Simulation summary

With r²SCAN+rVV10, we obtain for RbAu2Br7 (C2) an energy of formation of -0.53 eV/atom.
Calculations on SrHg2InTe4 (P222) with r2SCAN yield an energy of formation of -0.68 eV/atom.
Calculations on InI2Br (C2/m) with r²SCAN+rVV10 yield an energy of formation of -0.67 eV/atom.
With r²SCANh, we obtain for Mg3AlN3 (R3m) an energy of formation of -1.06 eV/atom.
With r²SCAN+rVV10, we obtain for Li3LaI6 (Amm2) an energy of formation of -1.47 eV/atom.
Measurements on TiRu (Pm-3m) find a formation enthalpy of -0.798 eV per atom (by calorimetry). With PBE, we obtain for B2 TiRu (Pm-3m) an energy of formation of -0.75 eV/atom.
With r2SCAN, we obtain for MgRu2O6 (P312) an energy of formation of -1.47 eV/atom.
Calculations on USbAs (P4/nmm) with PBE yield an energy of formation of -0.51 eV/atom.